First-principles data

crystal & space group & functional & calculated energy band gap [eV] & lab value \\
\hline
HfTiH3 & Cmme & r2SCAN & 0.0 & - \\
Sr2Ta2O7 & Cmc21 & HSE06 & 4.5 & Sr2Ta2O7 (Cmcm): band gap = 4.6 eV \\
RbTl2(IO3)2I & Cm & r2SCAN & 2.5 & - \\
TlCa2AsTe4 & Cm & HSE06 & 1.1 & - \\
CsSb(PO4)2 & R-3 & HSE06 & 5.2 & - \\
Y2SBr2 & R-3m & r2SCAN+rVV10 & 0.0 & - \\
Cs2LiInCl6 & Fm-3m & HSE06 & 4.3 & - \\
CsNb2HO5 & Pna21 & HSE06 & 3.6 & - \\
ScSiB3O8 & Pna21 & r2SCAN & 4.2 & - \\
cubic perovskite NaSbO3 & - & HSE06 & 1.4 & NaSbO3 (ilmenite, R-3): band gap = 3.6 eV \\
NbVO5 & P21/m & r2SCAN+rVV10 & 2.0 & - \\
Cs2SrP6 & P6/m & HSE06 & 1.2 & - \\
CdGeP2 chalcopyrite & - & r2SCAN & 1.2 & band gap = 1.8 eV \\
SbSeBr & Pnma & HSE06 & 1.9 & band gap = 1.92 eV (single crystal, photoconductivity spectrum) \\
PbGeTa2S4 & P-3m1 & r2SCAN & 0.0 & - \\
LiSiC2 & P-3m1 & r2SCAN & 1.9 & - \\